First-principles data

crystal	space group	functional	modulus of elasticity in shear [GPa]	Young's modulus E [GPa]	Poisson's ratio	density [g/cm^3]	hydrostatic bulk modulus [GPa]	A$_{U}$	experiment
RhPdSn	No. 62	r2SCAN	43.2	119	0.38	11.2	167	0.60	-
Ca$_{3}$LaAu$_{2}$	No. 26	r2SCAN	12.8	34.0	0.33	5.97	32.1	1.3	-
indium(III) selenide (In$_{2}$Se$_{3}$)	No. 12	r2SCAN+rVV10	26.4	65.7	0.24	5.95	42.8	0.21	bulk modulus = 41.7 GPa (beta' (monoclinic, layered), powder, synchrotron XRD in diamond anvil cell); In2Se3 (P63/mmc): density = 5.67 g/cm³
DyWC2	Pnma	r2SCAN	124	314	0.26	11.9	219	0.10	-